Simulation summary

| Formula | Space group | Case | Functional | Remark | Result | observed |
|---|---|---|---|---|---|---|
| Mg2ZnCd3O6 | P1 | - | DFT (PBEsol) | - | longitudinal sound velocity vl (polycrystalline) 5.248 km/s; polycrystalline shear wave velocity 2.249 km/s; elastic-constant Debye temperature TD 315.5 K | - |
| CaAu2 | Imma | - | DFT (PBEsol) | - | electron-phonon resistivity at 300 K 11.1 μΩ cm | - |
| LaLuSi2O7 | C2 | - | DFT (r2SCAN) | - | lowest optical-branch frequency at the BZ center (negative for an imaginary mode) 59.05 cm^-1; average high-frequency dielectric constant 3.183; n_avg (long-wavelength limit, mean over directions) 1.784 | - |
| Ga2AlP2As | P-3m1 | - | DFT (r2SCAN) | - | electronic density of states near the Fermi level (within about 0.2 eV) 0.390 states/eV per atom | - |
| KNaGe2H6 | Pm | - | hybrid DFT (HSE06) | - | calculated direct gap Eg,dir 2.938 eV | - |
| Hf3SSe3Te2 | P3m1 | - | rVV10 | without LO-TO splitting | highest optical phonon frequency at Γ 275 cm^-1 | - |
| SbTaO4 | I41/a | - | evGW@r²SCAN | - | calculated direct gap Eg,dir 3.950 eV | SbTaO4 (Pna21): band gap 3.7 eV (powder, diffuse reflectance) |
| Ag2CdSiTe4 | I-42m | - | PBEsol+D3(BJ) | - | harmonic mean of the directional hole effective masses 0.119 m₀ | - |
| ScGeSbTe4 | R3m | (0001) in-plane biaxial strain of +3% | r²SCAN+rVV10 | - | energy difference ΔE with respect to the unstrained lattice 12.31 meV per atom; average in-plane normal stress (+ tensile, − compressive) 2.136 GPa | - |
| RbNa2SbO4 | I-42m | (001) in-plane biaxial strain of +1% | hybrid DFT (HSE06) | - | calculated direct gap Eg,dir 4.446 eV | - |
| MgHg3S3Se | R3m | lattice fixed to that of CdHg3S3Se | r²SCAN50+SOC | - | calculated Eg 2.55 eV | - |
| Ni2CuAl | Fm-3m | - | hybrid DFT (HSE06) | - | electronic density of states near the Fermi level (within about 0.2 eV) 0.430 states/eV per atom; average Fermi velocity 6.260 10⁵ m/s | - |